AlCuCs₂F₆ (space group P4/mmm) | r2SCAN | density: 4.74 g/cm³ | energy above competing phases: 74 meV/atom | cohesive energy: 4.43 eV/atom
Au₃Hf₅Si (space group P6₃/mcm) | the learned potential PET-MAD, at its own relaxed structure and not DFT's | volume in a learned potential, at its own relaxed structure: 19.14 Å³ per atom | formation energy in a learned potential, at its own relaxed structures: -0.531 eV per atom | energy above rivals in a learned potential, at its own relaxed structures: 104 meV per atom
MoBaO₃Br₂ (space group Cm) | r2SCAN+rVV10 | calculated least direct gap: 1.82 eV
Al₂ThLa (space group Amm2) | r2SCAN | largest atomic moment: 0.21 μB | magnetisation: 0.12 T | size of the spin polarisation at Fermi level: 38 % | lead of parallel spins over the best other order: 5 meV per magnetic atom
W2RuB2 (space group Cmmm) | r2SCAN | volume: 11 Å³ per atom
cubic SnBaO₃ (space group Pm-3m) | r2SCANh | volume: 14 Å³ per atom; vs observed: volume 13.87 Å³/atom (diffraction)
Al₃Pt₂Ca (space group P6/mmm) | PBE | volume: 18 Å³ per atom
ZnC2O4 (space group P21/c) | r2SCAN | density: 3.51 g/cm³ | energy above competing phases: 81 meV/atom | cohesive energy: 5.35 eV/atom
HfW2O8 (space group P-3m1) | r2SCANh | formation energy: -2.7 eV per atom
Al₂RuRe (space group P4/nmm) | r2SCAN | shear modulus: 128.2 GPa | Young's modulus: 322 GPa
KAsN₃ (space group P-42m) | HSE06 | calculated band gap: 4.0 eV
BaHg2Sn2 (space group P63/mmc) | r2SCAN | volume: 33 Å³ per atom
Ag4(AsO4)Cl (space group P21) | r2SCAN+rVV10 | magnetic moment: 0.0 μB per atom
Bi₂Ra₅O₉Cl₂ (space group R-3m) | HSE06 | calculated band gap: 1.7 eV
Na3Y3Te2Se4 (space group R3m) | r2SCAN | magnetic moment: 0.0 μB per atom
NbMo6S8 (space group R-3) | r2SCAN | formation energy: -0.8 eV per atom
Ru₂MoH₃ (space group P3m1) | r2SCAN | volume: 8 Å³ per atom
AgNa₂I₄ (space group P-1) | r2SCAN | magnetic moment: 0.0 μB per atom
EuPtGe (space group P213) | r2SCAN | volume: 23 Å³ per atom; vs observed: volume 23.38 Å³/atom (diffraction)
YIr2Si2 (space group P4/nmm), compare: structure | LDA | volume in LDA: 16.05 Å³ per atom | formation energy in LDA: -1.113 eV per atom; vs observed: volume 16.12 Å³/atom (293 K, diffraction)
Ca₅I₂O₁₂ (space group P1) | PBE | magnetic moment: 0.0 μB per atom
ZnLi₆O₄ (space group P4₂/nmc) | HSE06 | calculated band gap: 5.5 eV
rocksalt HfC | PBE | volume: 13 Å³ per atom
rhombohedral AlBiO₃, gap: HSE06, wavelength: 589, thickness: 500 | r2SCAN+D4 with independent particles and HSE06's gap, at long wavelengths | long-wave refractive index by independent particles: 2.30 | long-wave birefringence by independent particles: 0.046
YTi3(BO3)4 (space group R32) | r2SCAN | largest atomic moment: 0.71 μB | magnetisation: 0.00 T
Mn₃P₃N₈ (space group R-3m) | PBE | volume: 8 Å³ per atom
PaLiO₃ (space group Pmmn) | r2SCAN | volume: 12 Å³ per atom
GaCu₆Ge (space group Pmm2) | r2SCAN | density: 8.87 g/cm³ | energy above competing phases: 8 meV/atom | cohesive energy: 3.80 eV/atom | states at Fermi level: 0.29 per eV per atom
ordered BiIn₀.₅Ga₀.₅O₃ (space group Pm) | HSE06 | calculated band gap: 3.4 eV
ε-VO₅P (space group Cc) | HSE06 | calculated band gap: 3.3 eV
AlLiTe₂ (space group P4₁2₁2) | r2SCAN | density: 3.83 g/cm³ | energy above competing phases: 43 meV/atom | cohesive energy: 3.24 eV/atom
Zn₂Au₄Pr (space group I4/mmm) | r2SCAN | volume: 19 Å³ per atom